DFT results

| Compound | Symmetry | Case | Method | Result | observed |
|---|---|---|---|---|---|
| MnCo2Al | Fm-3m | Cd substituting for Al, 1 in 8 | r2SCAN | density of states within about 0.4 eV of the Fermi level 0.745 states/eV per atom; spin polarisation near the Fermi level -2.06 %; net spin moment of the cell 37.08 μB; largest spin moment on one atom 3.091 μB | - |
| rhombohedral ScIn<sub>2</sub>CrS<sub>6</sub> | R3, #146 | neutral Sc on the In site (ScIn) (site 1 of 2), 40-atom supercell, referenced to the pure elements | PBEsol | formation energy -3.29 eV | - |
| tetragonal Zr<sub>8</sub>Cu<sub>2</sub>GaPd | P422, #89 | - | SG4 | volume 19.1 Å³/atom | - |
| hexagonal tantalum disilicide | - | - | PET-OMat-S (machine-learned potential) | bulk modulus 180 GPa | bulk modulus = 192.5 GPa (295 K, resonant ultrasound spectroscopy) |